YHg3 (P63/mmc): calculated and measured properties

Lattice constant a. Calculations give 6.618 Å with DFT (r2SCAN). Experiment gives 6.541 Å (diffraction) and 6.544 Å (Mg3Cd type, hexagonal, powder X-ray diffraction).

Volume. Calculations give 23.37 Å³/atom with DFT (r2SCAN), 22.85 Å³/atom with r2SCAN+rVV10, 22.51 Å³/atom with DFT-PBEsol, 22.44 Å³/atom with PET-OMAD-S (machine-learned potential) and 24.05 Å³/atom with DFT-PBE. Experiment gives 22.56 Å³/atom (diffraction).

Band gap. Calculations give 0.00 eV with hybrid DFT (HSE06), 0.00 eV with DFT-PBEsol, 0.00 eV with r2SCAN+rVV10, 0.00 eV with DFT-PBE, 0.00 eV with r2SCAN+SOC, 0.00 eV with TM and 0.00 eV with DFT (r2SCAN). In the lab it is 0 eV (a metal, no gap).